Simulation summary

Compound & Space group & System & observed & Method & Result \\
\hline
ReO3-type tungsten(VI) oxide & - & - & WO3 (P21/c): volume 13.22 Å³/atom (diffraction) & r²SCAN+SOC & volume 13.7 Å³ per atom \\
orthorhombic PdAuSn$_8$ intermetallic & C222, No. 21 & (100) in-plane biaxial strain of +1.5% & - & GGA-PBE & mean in-plane stress, positive in tension 0.925 GPa \\